Computed values

DFT (PBE) run on RuTiSrBaO6 in P4mm finished: atomic volume = 12.7 Å³ per atom
AM05 run on alpha-PbO2-type SnO2 in Pbcn finished: atomic volume = 12.0 Å³ per atom; vs expt.: SnO2 (P42/mnm): volume 11.92 Å³/atom (diffraction)
DFT (PBEsol) run on bismuth niobate (BiNbO4) in P-4m2 finished: atomic volume = 12.3 Å³ per atom; vs expt.: BiNbO4 (P-1): volume 13.55 Å³/atom (diffraction)
DFT (LDA) run on MgSbF5 in P21/c finished: atomic volume = 13.1 Å³ per atom
DFT (PBE) run on TcN in P63/mmc, +2.4% biaxial strain in the (0001) plane finished: atomic volume = 9.9 Å³ per atom
DFT (PBE) run on Ti2PbSrO6 in I4mm, +1.5% uniaxial strain along [100] finished: atomic volume = 12.9 Å³ per atom
DFT (PBE) run on ordered Ta0.2Nb0.8C in R-3m, +1.5% biaxial strain in the (0001) plane finished: atomic volume = 11.5 Å³ per atom
DFT (PBEsol) run on Pt6GeSi2 in P-62m finished: atomic volume = 14.7 Å³ per atom
DFT (PBE) run on wurtzite zinc(II) oxide, -1.6% uniaxial strain along [1-100] finished: atomic volume = 12.3 Å³ per atom; vs expt.: unstrained ZnO (P63mc): volume 11.90 Å³/atom (298 K, diffraction)
MACE-MPA-0 (machine-learned potential) run on CrZrTiN3 in P3m1 finished: atomic volume = 10.0 Å³ per atom
DFT (PBE) run on Al5Ni4Pt in P4/mmm finished: atomic volume = 12.6 Å³ per atom
DFT (PBE) run on In3Au2Sb in R3m, -0.75% biaxial strain in the (0001) plane finished: atomic volume = 25.8 Å³ per atom